Q: What does HLE17 give for CaMgTi2O6 (space group R3)?
A: The theoretical largest energy gap near the Fermi level is 3.558 eV and the theoretical energy gap between occupied and unoccupied states is 3.558 eV.

Q: What does hybrid DFT (HSE06) give for Sr$_2$Bi$_2$O$_2$S$_3$ (space group C2/m, monoclinic)?
A: The theoretical largest energy gap near the Fermi level is 2.104 eV and the theoretical energy gap between occupied and unoccupied states is 2.104 eV.

Task: estimate the hybrid DFT (HSE06) result for BaZnCr$_2$O$_8$ (space group R$\bar{3}$, rhombohedral).
Answer: theoretical largest energy gap near the Fermi level 4.292 eV and theoretical energy gap between occupied and unoccupied states 4.292 eV

Q: What does BEEF-vdW give for the V$_\text{In}^{×}$ defect (site 4 of 4) in ordered In$_{0.5}$Al$_{0.5}$P$_{0.125}$As$_{0.875}$ (space group R3m, rhombohedral) (48-site supercell)?
A: The theoretical largest energy gap near the Fermi level is 0.226 eV and the theoretical energy gap between occupied and unoccupied states is 0.000 eV.

Experimentally, undoped AgGaO2 (Pna21) has a band gap of 2.2 eV (powder).
Q: What does r2SCAN+rVV10 give for Al substituting for Ga in AgGaO2 (space group Pna21) (1 in 8)?
A: The theoretical largest energy gap near the Fermi level is 0.747 eV and the theoretical energy gap between occupied and unoccupied states is 0.747 eV.

Q: What does HISS give for the Pb$_\text{Li}$ defect in LiScTi$_2$O$_6$ (space group Pmc2$_1$, orthorhombic) (1/4 substitution)?
A: The theoretical largest energy gap near the Fermi level is 3.029 eV and the theoretical energy gap between occupied and unoccupied states is 0.000 eV.

When undoped GeO2 (amorphous) is measured, the optical gap is 5.63 eV.
Q: What does PBE0@PBE give for the V$_\text{O}^{×}$ defect in α-cristobalite germanium dioxide (space group P4$_1$2$_1$2, tetragonal) (24-site supercell)?
A: The theoretical largest energy gap near the Fermi level is 6.011 eV and the theoretical energy gap between occupied and unoccupied states is 6.011 eV.

Q: What does hybrid DFT (HSE06) give for the Cd$_\text{Tl}$ defect in RbTlIn$_2$I$_4$ (space group P2/m, monoclinic) (1/4 substitution)?
A: The theoretical largest energy gap near the Fermi level is 1.472 eV and the theoretical energy gap between occupied and unoccupied states is 0.000 eV.

Task: estimate the hybrid DFT (HSE06) result for the K$_\text{Cs}$ defect in Cs$_2$CoS$_2$F (space group P$\bar{3}$m1, trigonal) (1/8 substitution).
Answer: theoretical largest energy gap near the Fermi level 2.088 eV and theoretical energy gap between occupied and unoccupied states 2.088 eV

Task: estimate the DSH result for In$_4$GaAlN$_6$ (space group R3, rhombohedral).
Answer: theoretical largest energy gap near the Fermi level 1.653 eV and theoretical energy gap between occupied and unoccupied states 1.653 eV

Task: estimate the DFT (LDA) result for the Ga$_\text{Zn}^{×}$ defect in ZnGa$_2$S$_2$Te$_2$ (space group P1, triclinic) (35-site supercell).
Answer: theoretical largest energy gap near the Fermi level 1.048 eV and theoretical energy gap between occupied and unoccupied states 0.000 eV

Task: estimate the HSE12 result for the In$_\text{Ti}$ defect in magnesium hexafluorotitanate (MgTiF$_6$) (space group P$\bar{3}$1c, trigonal) (1/6 substitution).
Answer: theoretical largest energy gap near the Fermi level 6.568 eV, theoretical energy gap between occupied and unoccupied states 0.000 eV, net spin magnetisation per cell 1 Bohr magnetons and largest single-site spin moment (m$_{max}$) 0.144 Bohr magnetons